| formula | symmetry | system | functional | calculated E_g (direct) [eV] | experiment |
|---|---|---|---|---|---|
| hexagonal InKO2 | #194 | -1% biaxial strain in the (11-20) plane | DSH | 5.348 | - |
| rhombohedral lanthanum scandate | #161 | - | DD-r2SCANH | 6.709 | LaScO3 (Pnma): band gap = 6.0 eV (onset of optical conductivity) |